Formula & Space group & System & Method & Volume [Å³/atom] & observed \\
\hline
Ni6TlAlN2 & P4/mmm, No. 123 & +0.75% equibiaxial strain in (001) & r2SCAN meta-GGA & 11.1 & - \\
Be2Zn3S4Se & R3m, No. 160 & - & DFT (PBEsol) & 17.8 & - \\
Nb2O5 & Pmmn & - & DFT (PBEsol) & 13.9 & Nb2O5 (C2/c): volume = 11.91 Å³/atom (diffraction) \\
strontium cerate & P3m1, No. 156 & -1.5% equibiaxial strain in (0001) & r2SCAN meta-GGA & 15.1 & - \\